Simulation summary

## Bi (space group Fm-3m, No. 225)
PBE results
remark: doubtful: it includes the strain energy of another functional's geometry
total-energy difference E − E_C2/m: 131.9 meV atom⁻¹

## SnZrS2Se2 (space group P3m1, No. 156)
PBE+D3(BJ) results
a: 3.719 angstrom
c lattice constant: 11.80 angstrom
density ρ: 5.075 g cm⁻³
average nearest-neighbor distance: 2.619 angstrom
min. Sn–1NN distance: 2.602 angstrom
maximum distance from Sn to its first-shell neighbors: 2.692 angstrom

## Zn2SSe (space group R3m, No. 160)
PET-OMAD-S (machine-learned potential) results
V/N: 20.8 Å^3/atom

## GaInSbAs (space group R3m, No. 160)
PBE+D3(BJ) results
density of electronic states g(E) within roughly 0.2 eV on either side of the Fermi level: 0.116 states/eV per atom

## Al2NiTa (space group I-4m2, No. 119), +3% [110] uniaxial strain, lateral dimensions fixed
LDA results
remark: doubtful
uniaxial stress (tension positive): 8.856 GPa

## β-Lu2Si2O7
PBE results
a: 6.764 angstrom
b-axis length: 8.869 angstrom
c lattice constant: 4.761 angstrom
density ρ: 6.166 g cm⁻³
average nearest-neighbor distance: 1.744 angstrom
lattice angle β of the conventional cell: 102.3 °
observed: a = 6.762, b = 8.835, c = 4.711 Å (293 K, X-ray diffraction, on the paper's own axes), density = 6.23 g/cm³ (thortveitite type, monoclinic)

## Ni4Pt (space group R-3m, No. 166)
rVV10 results
density of electronic states g(E) within roughly 0.2 eV on either side of the Fermi level: 1.613 states/eV per atom
spin polarization ratio near the Fermi energy: -76.79 %
maximum local spin moment: 0.746 μB

## cubic perovskite MoBaO3 (space group Pm-3m, No. 221)
MS2 results
formation enthalpy: -2.55 eV atom⁻¹
observed: formation enthalpy = -289 kcal/mol (298 K)

## Ni2FeAs2O9 (space group P1, No. 1)
PBE+U results
net magnetization: 0.00 Bohr magnetons per atom

## La2TiScO6 (space group P4/mmm)
PBE results
V/N: 13.0 Å^3/atom

## Pt2GdGeSi (space group P4/nmm, No. 129)
PBE+U results
maximum local spin moment: 6.920 μB

## beta-LiAl (space group Fd-3m), +1.5% biaxial strain in the (001) plane
SevenNet-l3i5 (machine-learned potential) results
V/N: 16.2 Å^3/atom

## GaInSTe (space group Pmn2_1, No. 31)
RPBE results
directional harmonic mean hole mass ⟨1/m_h*⟩⁻¹: 0.368 m₀

## NbBiSr2O6 (space group Pmm2, No. 25), constrained to the Ba2BiNbO6 lattice
PBE results
remark: doubtful
effective mass of electrons: 2.07 m₀

## SnGeSe2, two-dimensional crystal, biaxially strained in plane by +2.4%
LAK results
effective mass of electrons: 0.23 m₀

## MoSSe, sheet, +2% biaxial strain in its plane
PBE results
strain energy: 10.25 meV atom⁻¹
mean in-plane stress (σ_xx + σ_yy)/2 (negative in compression): 2.742 N/m

## L11 CuNi, +2% isotropic strain within the (0001) plane
WC results
remark: doubtful
density of electronic states g(E) within roughly 0.2 eV on either side of the Fermi level: 0.904 states/eV per atom

## SiSe2 (space group I-42d, No. 122)
PBE results
softest optical mode frequency at q = 0 (negative if unstable): 62.11 1/cm

## RuTiO4 (space group P-42_1m, No. 113), under uniaxial strain of -1% in the [001] direction
AM05 results
density of electronic states g(E) within roughly 0.4 eV on either side of the Fermi level: 0.518 states/eV per atom

## Fe8CoBa4O17 (space group C2, No. 5)
PBE+U results
a: 10.90 angstrom
b-axis length: 6.282 angstrom
c lattice constant: 12.18 angstrom
lattice angle β of the conventional cell: 98.00 °

## InFe2O4 (space group R-3m, No. 166), -1.5% isotropic strain within the (0001) plane
PBEsol results
net magnetization: 1.28 Bohr magnetons per atom

## tetragonal MoNiSr2O6
HSE06 results
maximum local spin moment: 1.727 μB
observed: ordered moment = 1.88 μB (for Ni, 20 K, neutron powder diffraction)

## RhCuAl (space group P3m1), at 9 GPa
PBEsol results
V/N: 12.6 Å^3/atom

## Cd2Hf (space group Fd-3m, No. 227)
PBEsol results
density ρ: 11.06 g cm⁻³
average nearest-neighbor distance: 2.936 angstrom
a: 7.853 angstrom
average distance from the Cd site to its 6 nearest neighbors: 2.776 angstrom

## SrPbTi2O6 (space group P4/mmm), -1.2% biaxial strain in the (001) plane
PBE results
V/N: 12.2 Å^3/atom

## SnSi3O8 (space group P3m1)
MACE-MPA-0+D3(BJ) (machine-learned potential) results
softest optical mode frequency at q = 0 (negative if unstable): -212.7 1/cm

## BiSbTe3, sheet
r2SCAN+rVV10 results
E_vac − E_VBM: 5.23 eV

## SiGeC2 (space group P-6m2), -0.75% biaxial strain in the (10-10) plane
HSE06 results
calculated E_gap: 1.97 eV

## AgRbO (space group I4/mmm, No. 139)
LDA results
effective mass of electrons: 0.47 m₀

## Hf2CN (space group Cm, No. 8)
optB88-vdW results
density of electronic states g(E) within roughly 0.4 eV on either side of the Fermi level: 0.341 states/eV per atom

## CoFe5Mn2 (space group Amm2, No. 38)
revPBE results
net magnetization: 1.93 Bohr magnetons per atom

## CsNbSe3 (space group Pm-3m)
SevenNet-0 (machine-learned potential) results
polycrystalline P-wave velocity: 3.994 km/s
aggregate shear-wave velocity V_S: 2.020 km/s
θ_D^el: 221.1 K